{"compound": "cubic SnHfSrBaO6", "space_group": "F-43m", "system": "-0.75% uniaxial strain along [110]", "method": "PET-OMat-S (machine-learned potential)", "volume per atom [Å3/atom]": 14.3}
{"compound": "wurtzite GaP", "method": "r²SCAN+rVV10", "calculated minimum direct energy gap [eV]": 1.744, "measured": "GaP (P63mc): band gap 2.19 eV (nanostructure, film, 10 K, photoluminescence excitation)"}
{"compound": "tetragonal strontium zinc nitride (Sr2ZnN2)", "space_group": "I4/mmm", "system": "+2% biaxial strain in the (100) plane", "method": "DFT-PBEsol", "remark": "doubtful", "total (electronic + ionic) dielectric constant": 18.4}
{"compound": "PbZrO3", "space_group": "Cmcm", "system": "+1.6% uniaxial strain along [100]", "method": "DFT-r2SCAN", "longest Pb–neighbour distance in the first coordination sphere [Å]": 2.719, "⟨ε_⊥⟩ [%]": -0.361}
{"compound": "monoclinic ordered Ga0.5Al0.5NO4", "space_group": "C2", "method": "DFT-PBE", "minimum distance from Ga to its nearest neighbors [Å]": 1.871, "longest Ga–neighbour distance in the first coordination sphere [Å]": 1.928}
{"compound": "hexagonal MoTiS2Te2", "space_group": "P-6m2", "method": "rev-vdW-DF2", "lattice constant a [Å]": 3.308, "unit-cell parameter c [Å]": 13.60, "crystallographic density D_x [g/cc]": 5.966, "nearest-neighbor distance averaged over all atoms [Å]": 2.610, "minimum distance from Te to its nearest neighbors [Å]": 2.776, "longest Te–neighbour distance in the first coordination sphere [Å]": 2.776}
{"compound": "zinc-blende SnC", "space_group": "F-43m", "system": "-0.8% uniaxial strain along [110]", "method": "PBEsol+D3(BJ)", "E_strain [meV per atom]": 0.815, "σ (uniaxial, tension positive) [GPa]": -1.900}
{"compound": "trigonal ordered Ga0.625Al0.375Se", "space_group": "P3m1", "system": "+1% biaxial strain in the (0001) plane", "method": "r²SCAN+D3(BJ)", "harmonic average of the effective mass of holes over crystal directions [mₑ]": 0.406, "E_strain [meV per atom]": 1.878, "average in-plane stress (tensile positive) [GPa]": 1.203}
{"compound": "monoclinic BaSeS", "space_group": "Cc", "method": "DFT-r2SCAN", "formation enthalpy [eV/atom]": -1.65}
{"compound": "orthorhombic PbZnCd3SeTe4", "space_group": "C222", "system": "on the lattice of Cd3ZnHgSeTe4", "method": "DFT-r2SCAN", "nearest-neighbor distance averaged over all atoms [Å]": 2.686, "mean bond length between the Pb site and its 4 nearest neighbours [Å]": 3.030}
{"compound": "cadmium selenide (CdSe)", "system": "two-dimensional (2D) nanosheet", "method": "DFT-r2SCAN", "remark": "doubtful", "EA [eV]": 4.45}
{"compound": "cadmium chloride (CdCl2)", "system": "two-dimensional (2D) nanosheet", "method": "PBEsol+D3", "mean in-plane stiffness (2D Young's modulus) [N/m]": 30.52}